Calculated properties

Crystal; Symmetry; Theory; Volume [Å3/atom]; expt.
Cr20O29S; C2; r2SCAN+U; 9.9; -
LiPd2Be13B2; Amm2; r²SCAN; 8.6; -
TiCrTc2; Fm-3m; PBEsol; 13.5; -
CuGa2Al2; I4/mmm; vdW-DF-cx; 15.4; -
LiNi12O13; R-3; r²SCAN; 8.9; -
Cu3SnP7; P21/m; r²SCAN; 17.6; -
ScB12; I-42m; r²SCAN; 7.8; ScB12 (Fm-3m): volume = 7.80 Å³/atom (diffraction)
Cs4SnO4; C2/c; r²SCAN; 26.4; Cs4SnO4 (P21/c): volume = 25.88 Å³/atom (diffraction)
Nb6PbSi; F4_132; r²SCAN; 18.0; -
Ni5Ge3; P63/mcm; r²SCAN; 12.3; -
Ti2NbC2N; Immm; r²SCAN; 10.3; -
TaReSi4; P4/mmm; r²SCAN; 13.6; -